Calculated properties

| Formula | Symmetry | Case | Method | Volume [Å³ per atom] | experiment |
|---|---|---|---|---|---|
| Si2GeSn | P3m1 | -1.5% biaxial strain in the (0001) plane | DFT (r2SCAN) | 23.7 | - |
| ordered Sc0.5Al0.5N | P4/mmm | +0.8% biaxial strain in the (100) plane | DFT (PBEsol) | 10.0 | - |
| Cd2ZnTe3 | I-4m2 | -1% biaxial strain in the (001) plane | MACE-MPA-0 (machine-learned potential) | 34.1 | - |
| Na3ClI2 | P-3m1 | - | DFT (PBE) | 30.5 | - |
| HfSnSSe3 | P3m1 | at 4.5 GPa | r²SCAN+rVV10 | 22.5 | - |
| Pb2RuSnO6 | C2/m | - | MACE-MPA-0 (machine-learned potential) | 13.4 | - |
| TaWSi4 | C2/m | - | CHGNet 0.3.0 (machine-learned potential) | 14.2 | - |
| rhodium aluminide | P-6m2 | - | PET-OMat-S (machine-learned potential) | 14.2 | - |
| ordered Ta0.5Nb0.5P | Pc | -1% biaxial strain in the (001) plane | PET-OMat-S+D3(BJ) (machine-learned potential) | 15.4 | - |
| LiPN2 | I-42d | -1% biaxial strain in the (001) plane | DFT (PBE) | 9.4 | unstrained LiPN2 (I-42d): volume 9.31 Å³/atom (diffraction) |
| MoFe2Al | I4/mmm | -1.5% biaxial strain in the (001) plane | EAM (force field) | 13.5 | - |
| ordered Zr0.5Ti0.5Si | Pmn21 | +2% biaxial strain in the (010) plane | PET-OMat-S (machine-learned potential) | 16.8 | - |
| ordered Ga0.75Al0.25As | P-4m2 | +2% biaxial strain in the (001) plane | r²SCAN+D3(BJ) | 22.9 | - |
| Pb4SSeTe2 | Pmm2 | -0.8% biaxial strain in the (001) plane | PET-MAD-S 1.6 (machine-learned potential) | 31.4 | - |
| ordered Si0.5Ge2.5P4 | Pm | - | DFT (PBEsol) | 22.6 | - |
| InHgB2C2 | P-3m1 | - | rVV10 | 13.3 | - |